Calculated properties

crystal, symmetry, case, experimental value, theory, remark, result
trigonal ordered Cd0.5Zn0.5S, "P3m1, trigonal", -, -, SevenNet-l3i5 (machine-learned potential), -, lowest zone-center optical phonon frequency (negative if imaginary) 53.07 1/cm
monoclinic InCu2ScO4, "P2/m, monoclinic", -4.5% uniaxial strain along [100], -, GGA-PBEsol, -, strain energy 11.82 meV/atom; uniaxial stress (tension positive) -6.077 GPa
rocksalt zirconium mononitride, "Fm-3m, cubic", +4.5% biaxial strain in the (110) plane, unstrained ZrN (Fm-3m): volume 11.99 Å³/atom (diffraction), RPBE, -, atomic volume 13.1 A^3/atom
BiTeCl, P63mc, -, "band gap 0.77 eV (an absorption edge that doping may raise slightly, at 5 K, by infrared transmission, on thin flakes)", HSE06@PBE, -, calculated band gap Eg 1.70 eV
FeNbTe4, P2/m, -, -, GGA-PBE, -, N(E) within ~0.2 eV of EF 0.533 states/eV per atom; spin polarization near EF -31.92 %; highest spin magnetic moment among all atomic sites 0.951 Bohr magnetons
cubic Zr2BiKO6, "Fm-3m, cubic", -, -, DFT-LDA, -, atomic volume 13.7 A^3/atom
CuPt-ordered InP0.5As0.5, "R3m, rhombohedral", -2% biaxial strain in the (0001) plane, -, GFN1-xTB (tight binding), -, strain energy 6.903 meV/atom; mean biaxial stress (tension positive) -2.042 GPa
orthorhombic ordered Ba0.5Sr0.5ZrO3, "Imm2, orthorhombic", -, -, r²SCAN, -, a-axis lattice constant 5.893 Å; unit cell dimension b 8.291 Å; c lattice constant 5.906 Å; mass density 5.794 g/cm^3; mean nearest-neighbour (NN) spacing 2.205 Å; shortest Sr–X distance (X in the first shell) 2.592 Å
monoclinic FeLiS2, "C2/m, monoclinic", -, -, HSE, not the ground state, highest spin magnetic moment among all atomic sites 1.101 Bohr magnetons
orthorhombic MnCrO4, "Cmmm, orthorhombic", -, -, GGA-PBE, -, a-axis lattice constant 6.280 Å; unit cell dimension b 6.288 Å; c lattice constant 2.887 Å; mass density 4.979 g/cm^3; mean nearest-neighbour (NN) spacing 1.895 Å
tetragonal ordered Sn0.1Si0.9, "I-4m2, tetragonal", +1% uniaxial strain along [001], -, GGA-PBEsol, -, lowest zone-center optical phonon frequency (negative if imaginary) 69.70 1/cm
In2Al2As3Bi, Pm, -, -, r²SCAN, -, Hill-averaged shear modulus GH 31.51 GPa; modulus of elasticity (Hill average) 79.99 GPa; Poisson's ratio (Voigt–Reuss–Hill average) 0.270; longitudinal sound speed in the polycrystalline material 4.311 km s⁻¹; polycrystalline transverse sound velocity 2.422 km s⁻¹
tetragonal ZnCd2S2Se, "I-4m2, tetragonal", "+1% biaxial strain in the (001) plane, other dimensions held", -, Stillinger-Weber (force field), -, strain energy 2.278 meV/atom; mean biaxial stress (tension positive) 1.496 GPa
monoclinic ordered In0.2Ga0.4Al0.4N, "Cm, monoclinic", -, -, PET-MAD-S 1.6+D3(BJ) (machine-learned potential), without LO-TO splitting, highest Γ-point phonon frequency 745 1/cm
triclinic ordered KLi4Ta0.5Nb0.5O5, "P1, triclinic", +0.8% biaxial strain in the (010) plane, -, optB88-vdW, -, hole conductivity effective mass (directional harmonic mean) 2.274 m_e
antifluorite magnesium silicide, -, -, band gap 0.78 eV (optical indirect gap), HSE, -, calculated band gap Eg 0.59 eV
rhombohedral SnGe2C2, "R3m, rhombohedral", -, -, PET-OMAD-S (machine-learned potential), without LO-TO splitting, highest Γ-point phonon frequency 1053 1/cm
orthorhombic AsN (arsenic nitride), "Cmc2_1, orthorhombic", -, -, DFT-LDA, -, K0 57 GPa
hexagonal boron nitride, -, +1% biaxial strain in the (0001) plane, unstrained BN (P63/mmc): volume 9.04 Å³/atom (diffraction), GFN1-xTB (tight binding), -, atomic volume 9.3 A^3/atom
monoclinic WO3, P21/c, "+1.6% uniaxial strain along [001], other dimensions held", -, GGA-PBE, "doubtful: a control may not isolate what it is meant to, or may not be quite as described", hole conductivity effective mass (directional harmonic mean) 1.602 m_e; strain energy 1.528 meV/atom; uniaxial stress (tension positive) 2.469 GPa
GeSn2N4, P21/m, +1.5% uniaxial strain along [001], -, GGA-PBEsol, -, me* 0.12 m_e
trigonal Sn3S5Se, "P3m1, trigonal", +2% uniaxial strain along [11-20], -, PBE+D3(BJ), -, average lateral strain -0.612 %
CaIrO3-type gallia, "Cmcm, orthorhombic", -, "Ga2O3 (alpha, R-3c): density 6.44 g/cm³", GGA-PBEsol, -, mass density 6.714 g/cm^3; mean nearest-neighbour (NN) spacing 1.961 Å; a-axis lattice constant 2.794 Å; unit cell dimension b 9.288 Å; c lattice constant 7.146 Å; shortest Ga–X distance (X any atom) 1.948 Å
CaZnH4, Cmmm, -, -, SevenNet-l3i5 (machine-learned potential), doubtful: it relaxed to a cell whose proportions differ from the given one's by over 8%; without LO-TO splitting, highest Γ-point phonon frequency 1608 1/cm
B1 sodium bromide, -, -1.2% biaxial strain in the (001) plane, -, GGA-PBE, -, strain energy 1.620 meV/atom; mean biaxial stress (tension positive) -0.593 GPa
monoclinic NiCoRu, "C2/m, monoclinic", +3% uniaxial strain along [010], -, MACE-MPA-0 (machine-learned potential), -, strain energy 7.653 meV/atom; uniaxial stress (tension positive) 6.475 GPa
trigonal ordered In0.75Ga0.25Se, "P3m1, trigonal", +2% biaxial strain in the (0001) plane, -, PBE+D3(BJ), -, atomic volume 29.0 A^3/atom
monoclinic ordered Sc0.6Ga0.4N, "C2/m, monoclinic", -, -, MACE-MPA-0 (machine-learned potential), -, formation energy from the elements -1.16 eV per atom
orthorhombic CrMo2N3, "Cmc2_1, orthorhombic", "+2.4% biaxial strain in the (001) plane, other dimensions held", -, r²SCAN, -, N(E) within ~0.4 eV of EF 0.651 states/eV per atom; strain energy 23.95 meV/atom; mean biaxial stress (tension positive) 15.92 GPa
cubic GeCr2O4, "Fd-3m, cubic", -, -, r²SCAN, not the ground state, highest spin magnetic moment among all atomic sites 2.501 Bohr magnetons
orthorhombic AgFeO2 (silver ferrite), "Cmcm, orthorhombic", +2% uniaxial strain along [100], -, vdW-DF-C09, -, highest spin magnetic moment among all atomic sites 3.790 Bohr magnetons
trigonal Al2NP, "P3m1, trigonal", -, -, DFT-LDA, doubtful, Hill-averaged shear modulus GH 59.22 GPa; modulus of elasticity (Hill average) 152.6 GPa; C11 194.7 GPa; C12 81.28 GPa; C13 67.48 GPa; C33 267.0 GPa